[r2SCAN meta-GGA] Bi2O3 (R-3c): static permittivity = 48 [measured: Bi2O3 (P21/c): static permittivity = 18.2 (298 K, at 2 MHz)]
[B3PW91] tetragonal ordered Hf0.5Zr0.5O2 (No. 115): theoretical band gap = 6.2 eV
[PET-OMat-S (machine-learned potential)] Ag2HgSiS4 (I-42m): shear modulus (Hill average) = 18.84 GPa, Young's modulus (Hill average) = 50.75 GPa, elastic constant C11 = 70.59 GPa, elastic constant C12 = 47.72 GPa, elastic constant C13 = 46.59 GPa, elastic constant C33 = 73.00 GPa
[r2SCAN meta-GGA] triclinic Ga3Sb3Te4Se2 (No. 2): energy of formation = -0.1 eV per atom
[r2SCAN meta-GGA] triclinic AlGaInBAs3N (No. 1): mean electron mass = 0.19 electron masses
[HSE06 hybrid DFT] β-tin (No. 141), -1.2% axial strain in the [100] direction (remark: without LO-TO splitting): top optical phonon = 132 cm⁻¹ [measured: unstrained Sn (beta-Sn, body-centred tetragonal, I41/amd): highest zone-centre phonon = 125.1 cm⁻¹ (300 K, Raman scattering)]
[r2SCAN meta-GGA] orthorhombic PdP2O6 (No. 53), +1.5% axial strain in the [100] direction: volume = 14 Å³ per atom [measured: unstrained PdP2O6 (Pmna): volume = 13.41 Å³/atom (diffraction)]
[PET-OMat-S (machine-learned potential)] D019 Fe3Ga (P63/mmc), +1.6% uniaxial strain along [0001], other dimensions held: lowest optical phonon at the zone centre (negative if imaginary) = 124.2 cm⁻¹
[r2SCAN meta-GGA] tetragonal Ti4ScHf3Sb4 (No. 107): energy of formation = -0.6 eV per atom
[DFT-LDA] w-boron nitride: theoretical smallest direct gap = 8.216 eV [measured: BN (hexagonal (h-BN), P63/mmc): smallest direct gap = 6.4 eV (film, 300 K, photocurrent spectroscopy)]
[HISS] tetragonal ordered ZnS0.6Te0.4 (No. 119): theoretical smallest direct gap = 2.487 eV
[r2SCAN meta-GGA] Ca2Cu2Sn (Cmmm) (remark: doubtful: it relaxed to a cell whose proportions differ from the given one's by over 8%): lowest optical phonon at the zone centre (negative if imaginary) = 92.57 cm⁻¹
[r2SCAN meta-GGA] CaF2-type nickel disilicide, biaxial ε_∥ = +0.75%, (110) plane (remark: without LO-TO splitting): top optical phonon = 336 cm⁻¹
[PET-OMat-S+D3(BJ) (machine-learned potential)] HgZn4Se2Te3 (R3m) (remark: without LO-TO splitting): top optical phonon = 216 cm⁻¹
[PET-OMat-S (machine-learned potential)] rhombohedral AgCa2LiBr6 (No. 146): volume = 30 Å³ per atom
[N12] tetragonal BiNi6V (No. 123), biaxial ε_∥ = -3%, (001) plane: theoretical band gap = 0.0 eV